DFT results

[DFT (LDA)] C54 TiGe2 (space group Fddd), +1% uniaxial strain along [100]: density of states within about 0.2 eV of the Fermi level = 0.367 states/eV per atom
[r²SCAN-L] pyrite-type silica: calculated smallest direct gap = 4.777 eV; vs experimental value: SiO2 (P42/mnm): optical gap 8.75 eV (single crystal, 290 K, optical absorption threshold)
[PBEsol+DMFT] La326 (space group I4/mmm, No. 139), under biaxial strain of -2.4% in the (001) plane: calculated band gap = 0.00 eV
[DFT-HSE06] Ir₇Ge (space group Fm-3m, No. 225): calculated band gap = 0.00 eV
[r²SCAN+rVV10] C₁₀H₆B₂F₄N₄ (space group C2/m, No. 12), at a pressure of 2 GPa (remark: doubtful): hole mass (harmonic mean over directions) = 2.428 m_e
[MACE-MPA-0 (machine-learned potential)] Cr2FeGaN (space group P4/mmm), +1.2% biaxial strain in the (001) plane: volume = 11.1 Å³/atom
[DFT-PBEsol] RbKNaP (space group P63mc): mean electron mass = 0.12 m_e
[DFT-HSE06] Sc₃HfZn₄ (space group P4/mmm, No. 123): volume = 18.6 Å³/atom
[vdW-DF2] Sr₂LaNbO₆ (space group C2/m, No. 12) (remark: doubtful): mean electron mass = 1.09 m_e
[N12] CoCuSn (space group I4mm, No. 107), at a pressure of 8 GPa: density of states within about 0.2 eV of the Fermi level = 0.564 states/eV per atom, mean Fermi velocity = 4.258 10⁵ m/s, spin polarisation near the Fermi level = -17.27 %, largest spin moment on one atom = 0.625 μB
[PBEsol+SOC] RbCrSe2 (space group C2/c): largest spin moment on one atom = 1.537 μB, largest orbital moment on one atom, in size = 0.001 μB
[DFT-HSE06] BeCd3Zn6S10 (space group Pm): mean distance from the Be site to its 4 nearest neighbours = 2.187 Å
[DFT-HSE06] scandium antimonide (space group P6₃/mmc, No. 194), B4-type starting model: bulk modulus = 53 GPa; vs experimental value: ScSb (Fm-3m): bulk modulus 58 GPa
[N12-SX] Cu₃Ag (space group Pm-3m, No. 221), in the unit cell of Pt₃Ag: density of states within about 0.2 eV of the Fermi level = 0.305 states/eV per atom, mean Fermi velocity = 10.86 10⁵ m/s
[DD-RSH-CAM] C₆H₄BrNO (space group P2₁, No. 4): calculated smallest direct gap = 4.132 eV
[DFT-HSE06] post-perovskite magnesium metagermanate: onset of strong absorption (10 per μm) = 6.040 eV, reflectance at 589 nm = 8.830 %, refractive index at 589 nm = 1.846, extinction coefficient at 589 nm = 0.000, refractive index at 193 nm = 2.086, extinction coefficient at 193 nm = 0.201; vs experimental value: MgGeO3 (phase not stated): refractive index 1.759 (at 589 nm, greatest principal value)
[WC] Au3In (space group I4/mmm): density of states within about 0.2 eV of the Fermi level = 0.317 states/eV per atom, mean Fermi velocity = 11.18 10⁵ m/s
[DFT-HSE06] FePt₄Zn (space group P4/mmm, No. 123), under biaxial strain of -3% in the (001) plane: density of states within about 0.2 eV of the Fermi level = 0.332 states/eV per atom, spin polarisation near the Fermi level = -17.75 %, largest spin moment on one atom = 3.480 μB
[DFT-PBEsol] Ti6CSe2 (space group C2/m), -1.2% biaxial strain in the (001) plane: density of states within about 0.2 eV of the Fermi level = 0.662 states/eV per atom, energy relative to the unstrained cell = 3.219 meV/atom, mean in-plane stress, positive in tension = -3.055 GPa
[DFT-r2SCAN] HgZn6Te7 (space group R3m): calculated band gap = 0.94 eV
[DFT (LDA)] Ge2N2O (space group Cmc21), +1% uniaxial strain along [010] (remark: doubtful): hole mass (harmonic mean over directions) = 1.860 m_e
[PET-OMAD-S (machine-learned potential)] Mg₃ZnSTeSe₂ (space group Amm2, No. 38): shear modulus (Hill average) = 15.77 GPa, Young's modulus (Hill average) = 42.54 GPa, Poisson's ratio (Hill average) = 0.348, longitudinal speed of sound in a polycrystal = 4.298 km/s, transverse speed of sound in a polycrystal = 2.074 km/s, elastic Debye temperature = 234.9 K
[DFT (LDA)] KNiRhCl6 (space group P-31m): largest spin moment on one atom = 1.212 μB
[DFT-r2SCAN] La3Cu2Sn4 (space group C2/m), -2% biaxial strain in the (100) plane: lattice constant a = 12.12 Å, lattice constant b = 4.485 Å, lattice constant c = 8.825 Å, density = 7.192 g/cm³, mean distance to the nearest neighbour = 2.745 Å, shortest distance from La to its first shell of neighbours = 3.207 Å